Calculated properties

At the DFT (LDA) level, HfZr2N4 (Cm) (remark: doubtful: it includes the strain energy of another functional's geometry) shows a formation energy of -1.93 eV per atom.
According to BLYP, marcasite-type OsSb2 (remark: doubtful: it includes the strain energy of another functional's geometry) has a formation energy of 0.21 eV per atom. Experimentally, it has a formation enthalpy of -22.2 kJ/mol (powder, high-temperature direct synthesis calorimetry).
According to vdW-DF-cx, BaGeP2Se8 (C2/m) has a formation energy of -0.39 eV per atom.
According to DFT (PBEsol), MgHgS2 (P3m1) has a formation energy of -0.79 eV per atom.